Calculated properties

Ni9Fe2Si (P4/mmm)
functional: mBEEF
mean density of states in a window of roughly ±0.4 eV centred on EF: 0.589 states/eV per atom
spin polarization near EF: -52.84 %
largest local spin magnetic moment μ_spin: 3.177 μ_B

PtHf2Se3Te3 (Cm), +0.8% [100] uniaxial strain
functional: HSE06+D3
calculated bandgap: 0.76 eV

SiO2 (P6322)
functional: TASK
median optical transition energy E_med: 17.24 eV

calcite-type AlBO3 (R-3c)
functional: DFT-r2SCAN
electron band mass: 1.00 m_e

MoCs3O3H3 (R3)
functional: DFT-HSE06
average volume per atom: 20.7 Å^3/atom

InIr2Ca2 (Immm)
functional: DFT-PBEsol
mean density of states in a window of roughly ±0.2 eV centred on EF: 0.475 states/eV per atom

LaH2I (R-3m)
functional: r²SCAN+D3(BJ)
bulk modulus K: 32 GPa

RuSrO3 (I4/mcm), at 4.5 GPa
functional: DFT (LDA)
mean density of states in a window of roughly ±0.2 eV centred on EF: 0.743 states/eV per atom
spin polarization near EF: -10.53 %
largest local spin magnetic moment μ_spin: 0.801 μ_B
experiment: RuSrO3 (Pnma) at ambient pressure: ordered moment 1.4 μB (for Ru, neutron powder diffraction)